First-principles data

CsTlHfO3 (space group C2/m) by r2SCAN meta-GGA => E_form -2.4 eV per atom
CsHgF3 (space group No. 194), NSP calculation by r2SCAN meta-GGA => E_form -2.2 eV per atom
CaV3Sb4 (space group No. 69) by r2SCAN+rVV10 => E_form -0.4 eV per atom
LiNi3Ga2O8 (space group R-3m) by r2SCAN meta-GGA => E_form -1.6 eV per atom
Ti5NbCo2 (space group P-4m2) by DFT (PBE) => E_form -0.1 eV per atom
CrAsO4 (space group No. 14) by r2SCAN+U+rVV10 => E_form -1.8 eV per atom [measured: CrAsO4 (phase not stated): formation enthalpy = -1.8347 eV/atom (298.15 K)]
Hf3Co4NiB2 (space group No. 127) by r2SCAN meta-GGA => E_form -0.5 eV per atom
BaMoF6 (space group Fm-3m) by r2SCAN+U => E_form -3.3 eV per atom
NiNbF6 (space group No. 2) by r2SCAN+U => E_form -2.9 eV per atom
Si7P3H13 (space group No. 160) by r2SCAN meta-GGA => E_form 0.0 eV per atom
Cs2MnV2O6Br2 (space group Cmm2) by r2SCAN meta-GGA => E_form -2.3 eV per atom
Na4Cr3F12 (space group No. 86) by r2SCAN+U => E_form -3.0 eV per atom
WMn2B2 (space group No. 87) by r2SCAN meta-GGA => E_form -0.4 eV per atom
Zr3Nb2BeGe3 (space group No. 193) by r2SCAN meta-GGA => E_form -0.7 eV per atom
ScNiSi3 (space group No. 65) by r2SCAN meta-GGA => E_form -0.6 eV per atom
FeMoCl6 (space group No. 146) by r2SCAN+U+rVV10 => E_form -1.1 eV per atom
BaTa2Se4 (space group No. 35) by r2SCAN meta-GGA => E_form -1.3 eV per atom
Ba2SmIrO6 (space group No. 225) by DFT (PBE) => E_form -2.3 eV per atom
Co2Al3F15 (space group No. 3) by r2SCAN+U => E_form -3.1 eV per atom
MoO3-II (space group No. 11) by r2SCAN+D4 => E_form -2.1 eV per atom [measured: MoO3 (Pnma): formation enthalpy = -745.3 kJ/mol, or -1.931 eV/atom (298 K, Kubaschewski thermochemical tables)]
Li2Ni5H7 (space group No. 12) by r2SCAN meta-GGA => E_form -0.2 eV per atom
Ca2CO4 (space group No. 70) by r2SCAN+rVV10 => E_form -2.5 eV per atom
RhTe6 (space group No. 148) by r2SCAN+rVV10 => E_form -0.2 eV per atom
TaTc (space group No. 221) by r2SCAN meta-GGA => E_form -0.6 eV per atom
Rb2MoO4 (space group Fd-3m) by r2SCAN meta-GGA => E_form -2.2 eV per atom [measured: Rb2MoO4 (C2/m): formation enthalpy = -1493.7 kJ/mol]
TiSiSb (space group P4/nmm) by DFT (PBE) => E_form -0.5 eV per atom
SiO2N (space group No. 36) by r2SCAN meta-GGA => E_form -2.2 eV per atom
PrRu2Ga2B (space group No. 123) by DFT (PBE) => E_form -0.6 eV per atom
Cs2NaI3 (space group No. 62) by HSEsol => E_form -1.6 eV per atom
LiFe(TeO3)2 (space group No. 143) by r2SCAN+U => E_form -1.5 eV per atom
SrGeIrO6 (space group No. 149) by HSE06 hybrid DFT => E_form -1.5 eV per atom
CeCoIn5 (space group No. 123) by r2SCAN meta-GGA => E_form -0.3 eV per atom